Calculated properties

According to DFT (r2SCAN), hexagonal Co<sub>3</sub>RhSc<sub>2</sub> [P6<sub>3</sub>/mmc] has a shear modulus of 52.5 GPa, a Young's modulus of 141 GPa, a Poisson ratio of 0.34, a density of 7.13 g/cm³, a hydrostatic bulk modulus of 147 GPa and a universal anisotropy index of 0.27.
According to DFT (r2SCAN), trigonal Al<sub>6</sub>Cu<sub>3</sub>Ni [P3m1] has a shear modulus of 76.6 GPa, a Young's modulus of 191 GPa, a Poisson ratio of 0.25, a density of 4.79 g/cm³, a hydrostatic bulk modulus of 125 GPa and a universal anisotropy index of 0.38.
At the DFT (r2SCAN) level, Sr2CaWO6 [Fm-3m] shows a shear modulus of 54.4 GPa, a Young's modulus of 143 GPa, a Poisson ratio of 0.31, a density of 5.83 g/cm³, a hydrostatic bulk modulus of 129 GPa and a universal anisotropy index of 1.9.
At the DFT (r2SCAN) level, tetragonal CuPd<sub>4</sub>Sc<sub>5</sub> [P4/mmm] shows a shear modulus of 39.6 GPa, a Young's modulus of 107 GPa, a Poisson ratio of 0.35, a density of 6.70 g/cm³, a hydrostatic bulk modulus of 116 GPa and a universal anisotropy index of 0.17.
According to r2SCAN+U, rhombohedral In<sub>2</sub>NiO<sub>6</sub>Sn [R3] has a shear modulus of 73.8 GPa, a Young's modulus of 194 GPa, a Poisson ratio of 0.32, a density of 7.03 g/cm³, a hydrostatic bulk modulus of 173 GPa and a universal anisotropy index of 0.11.
According to DFT (r2SCAN), hexagonal BaPt<sub>5</sub> [P6/mmm] has a shear modulus of 66.7 GPa, a Young's modulus of 176 GPa, a Poisson ratio of 0.32, a density of 15.9 g/cm³, a hydrostatic bulk modulus of 161 GPa and a universal anisotropy index of 0.18. Experiment gives BaPt5 (P6/mmm) a density of 16.21 g/cm³ (CaCu5 type, X-ray density, X-ray powder diffraction).
According to DFT (r2SCAN), rhombohedral Al<sub>3</sub>Sc<sub>2</sub>V [R-3m] has a shear modulus of 72.5 GPa, a Young's modulus of 173 GPa, a Poisson ratio of 0.20, a density of 3.38 g/cm³, a hydrostatic bulk modulus of 94.9 GPa and a universal anisotropy index of 0.12.
At the DFT (r2SCAN) level, hexagonal Al<sub>2</sub>Cu<sub>4</sub>HfZr [P-6m2] shows a shear modulus of 78.8 GPa, a Young's modulus of 200 GPa, a Poisson ratio of 0.27, a density of 7.94 g/cm³, a hydrostatic bulk modulus of 143 GPa and a universal anisotropy index of 0.00.
According to DFT (r2SCAN), orthorhombic B<sub>4</sub>Ir<sub>3</sub>Rh<sub>2</sub>Y<sub>2</sub> [Fmmm] has a shear modulus of 109 GPa, a Young's modulus of 282 GPa, a Poisson ratio of 0.29, a density of 11.1 g/cm³, a hydrostatic bulk modulus of 220 GPa and a universal anisotropy index of 0.24.
According to DFT (r2SCAN), cubic Ca<sub>2</sub>PdPt [Fm-3m] has a shear modulus of 26.4 GPa, a Young's modulus of 70.5 GPa, a Poisson ratio of 0.34, a density of 7.54 g/cm³, a hydrostatic bulk modulus of 71.3 GPa and a universal anisotropy index of 0.51.
According to DFT (r2SCAN), tetragonal InSrY [P4/nmm] has a shear modulus of 15.1 GPa, a Young's modulus of 39.2 GPa, a Poisson ratio of 0.29, a density of 4.47 g/cm³, a hydrostatic bulk modulus of 31.2 GPa and a universal anisotropy index of 0.74.
At the DFT (r2SCAN) level, cubic AlMg<sub>3</sub>Zn<sub>2</sub> [Fd-3m] shows a shear modulus of 35.5 GPa, a Young's modulus of 89.0 GPa, a Poisson ratio of 0.25, a density of 3.51 g/cm³, a hydrostatic bulk modulus of 60.4 GPa and a universal anisotropy index of 0.01.
At the DFT (r2SCAN) level, tetragonal Ag<sub>3</sub>La<sub>4</sub>Zn [P4/mmm] shows a shear modulus of 20.1 GPa, a Young's modulus of 53.6 GPa, a Poisson ratio of 0.33, a density of 7.15 g/cm³, a hydrostatic bulk modulus of 53.3 GPa and a universal anisotropy index of 0.43.
At the DFT (r2SCAN) level, infinite-layer CaCuO<sub>2</sub> shows a shear modulus of 74.8 GPa, a Young's modulus of 190 GPa, a Poisson ratio of 0.27, a density of 4.84 g/cm³, a hydrostatic bulk modulus of 127 GPa and a universal anisotropy index of 1.9. In the lab, it shows a bulk modulus of 96 GPa.
At the DFT (r2SCAN) level, Sc3CuC2 [P63/mmc] shows a shear modulus of 52.7 GPa, a Young's modulus of 134 GPa, a Poisson ratio of 0.27, a density of 4.05 g/cm³, a hydrostatic bulk modulus of 94.5 GPa and a universal anisotropy index of 0.26.
At the DFT (r2SCAN) level, trigonal Ba<sub>4</sub>O<sub>12</sub>RhTi<sub>3</sub> [P3m1] shows a shear modulus of 73.2 GPa, a Young's modulus of 186 GPa, a Poisson ratio of 0.27, a density of 6.18 g/cm³, a hydrostatic bulk modulus of 133 GPa and a universal anisotropy index of 0.19.
At the DFT (r2SCAN) level, orthorhombic CoGa<sub>2</sub> [Fddd] shows a shear modulus of 49.9 GPa, a Young's modulus of 130 GPa, a Poisson ratio of 0.31, a density of 7.83 g/cm³, a hydrostatic bulk modulus of 111 GPa and a universal anisotropy index of 0.93.
At the DFT (r2SCAN) level, tetragonal B<sub>2</sub>SiTi<sub>5</sub> [I4/mcm] shows a shear modulus of 104 GPa, a Young's modulus of 258 GPa, a Poisson ratio of 0.24, a density of 4.47 g/cm³, a hydrostatic bulk modulus of 162 GPa and a universal anisotropy index of 0.13.
According to DFT (r2SCAN), hexagonal AuCuP<sub>2</sub>Sr<sub>2</sub> [P-6m2] has a shear modulus of 41.9 GPa, a Young's modulus of 105 GPa, a Poisson ratio of 0.25, a density of 6.25 g/cm³, a hydrostatic bulk modulus of 69.0 GPa and a universal anisotropy index of 0.20.
At the DFT (r2SCAN) level, trigonal O<sub>6</sub>SnSrTe [P-31c] shows a shear modulus of 48.2 GPa, a Young's modulus of 124 GPa, a Poisson ratio of 0.29, a density of 5.43 g/cm³, a hydrostatic bulk modulus of 88.2 GPa and a universal anisotropy index of 1.1.
At the r2SCAN+rVV10 level, C18H10CuN4O4 [P-1] shows a shear modulus of 8.4 GPa, a Young's modulus of 22.3 GPa, a Poisson ratio of 0.32, a density of 1.87 g/cm³, a hydrostatic bulk modulus of 18.6 GPa and a universal anisotropy index of 8.0.
According to DFT (r2SCAN), Ag3AuS2 [R32] has a shear modulus of 4.9 GPa, a Young's modulus of 14.3 GPa, a Poisson ratio of 0.45, a density of 6.81 g/cm³, a hydrostatic bulk modulus of 46.8 GPa and a universal anisotropy index of 6.8. When Ag3AuS2 (uytenbogaardtite, R-3c) is measured, the density is 8.45 g/cm³ (calculated from cell, X-ray).
According to r2SCAN+U, hexagonal CoLi<sub>8</sub>O<sub>6</sub> [P6<sub>3</sub>cm] has a shear modulus of 52.0 GPa, a Young's modulus of 128 GPa, a Poisson ratio of 0.23, a density of 2.51 g/cm³, a hydrostatic bulk modulus of 79.9 GPa and a universal anisotropy index of 0.04.
According to r2SCAN+U, cubic Ba<sub>2</sub>FeO<sub>6</sub>Zr [Fm-3m] has a shear modulus of 68.5 GPa, a Young's modulus of 179 GPa, a Poisson ratio of 0.30, a density of 6.34 g/cm³, a hydrostatic bulk modulus of 151 GPa and a universal anisotropy index of 1.2.
At the r2SCAN+U level, monoclinic AgO<sub>10</sub>P<sub>2</sub>V<sub>2</sub> [P2<sub>1</sub>/c] shows a shear modulus of 37.6 GPa, a Young's modulus of 98.0 GPa, a Poisson ratio of 0.30, a density of 3.97 g/cm³, a hydrostatic bulk modulus of 80.8 GPa and a universal anisotropy index of 0.74.
At the r2SCAN+U level, Cs3UCl6 [P21/c] shows a shear modulus of 4.1 GPa, a Young's modulus of 11.3 GPa, a Poisson ratio of 0.36, a density of 3.49 g/cm³, a hydrostatic bulk modulus of 13.0 GPa and a universal anisotropy index of 1.6.
At the DFT (r2SCAN) level, tetragonal Ho<sub>2</sub>Ni<sub>2</sub>Sn [P4/mbm] shows a shear modulus of 39.1 GPa, a Young's modulus of 103 GPa, a Poisson ratio of 0.32, a density of 9.78 g/cm³, a hydrostatic bulk modulus of 96.4 GPa and a universal anisotropy index of 0.42.
According to DFT (r2SCAN), tetragonal Au<sub>4</sub>Hf<sub>2</sub>Sn<sub>4</sub>Zr [I-42m] has a shear modulus of 43.1 GPa, a Young's modulus of 114 GPa, a Poisson ratio of 0.32, a density of 10.7 g/cm³, a hydrostatic bulk modulus of 105 GPa and a universal anisotropy index of 0.44.
At the DFT (r2SCAN) level, rhombohedral AgLaMgPd [R3m] shows a shear modulus of 24.3 GPa, a Young's modulus of 64.8 GPa, a Poisson ratio of 0.33, a density of 6.82 g/cm³, a hydrostatic bulk modulus of 63.5 GPa and a universal anisotropy index of 0.10.
According to DFT (r2SCAN), rhombohedral Hf<sub>2</sub>Ir<sub>3</sub>Y<sub>2</sub> [R-3m] has a shear modulus of 62.1 GPa, a Young's modulus of 159 GPa, a Poisson ratio of 0.28, a density of 12.6 g/cm³, a hydrostatic bulk modulus of 114 GPa and a universal anisotropy index of 0.85.
According to DFT (r2SCAN), orthorhombic Au<sub>3</sub>Ba<sub>2</sub>Ge [Pmm2] has a shear modulus of 18.1 GPa, a Young's modulus of 48.6 GPa, a Poisson ratio of 0.34, a density of 9.21 g/cm³, a hydrostatic bulk modulus of 46.4 GPa and a universal anisotropy index of 0.86.
At the DFT (r2SCAN) level, monoclinic BiLa<sub>2</sub>O<sub>5</sub> [C2] shows a shear modulus of 35.0 GPa, a Young's modulus of 93.4 GPa, a Poisson ratio of 0.33, a density of 6.95 g/cm³, a hydrostatic bulk modulus of 91.6 GPa and a universal anisotropy index of 2.3.